Calculated properties

hybrid DFT (HSE06) gives layered perovskite TiLaLiO4 (-2.25% biaxial strain in the (001) plane) a computed minimum direct band gap of 4.115 eV.

HSEsol gives a sheet of SnTi3S8 a computed minimum direct band gap of 0.422 eV.

PBEsol0 predicts that 1T-HfSe2 [P-3m1] has a computed minimum direct band gap of 2.791 eV. In the lab, it shows a smallest direct gap of 2.02 eV (1T, reflectivity).

DFT (LDA) gives MgGeO2 [Cmc21] (-0.75% uniaxial strain along [010]) a computed minimum direct band gap of 2.198 eV.

hybrid DFT (HSE06) gives CuNa2ClBr2 [P3m1] (on the lattice of Ag2CuClBr2) a computed minimum direct band gap of 3.355 eV.

AM05 predicts that Sn5SiC6 [P31m] has a computed minimum direct band gap of 1.462 eV.

PBEsol+D3(BJ) predicts that calomel (HgCl) (+2% biaxial strain in the (100) plane) has a computed minimum direct band gap of 2.733 eV.

HSEsol gives HfMg2GeO6 [R3] a computed minimum direct band gap of 6.113 eV.

DFT-PBE predicts that PbZnSSe [P3m1] (at 4 GPa) has a computed minimum direct band gap of 0.956 eV.

DFT (r2SCAN) gives SiO2 [I41/amd] a computed minimum direct band gap of 7.722 eV. When SiO2 (P42/mnm) is measured, the optical gap is 8.75 eV (single crystal, 290 K, optical absorption threshold).

PBE+rVV10L predicts that Mo2WS6 [Cm] (+1.5% biaxial strain in the (001) plane) has a computed minimum direct band gap of 0.691 eV.

HSEsol predicts that a sheet of BN (+1.5% biaxial strain in its plane) has a computed minimum direct band gap of 5.937 eV.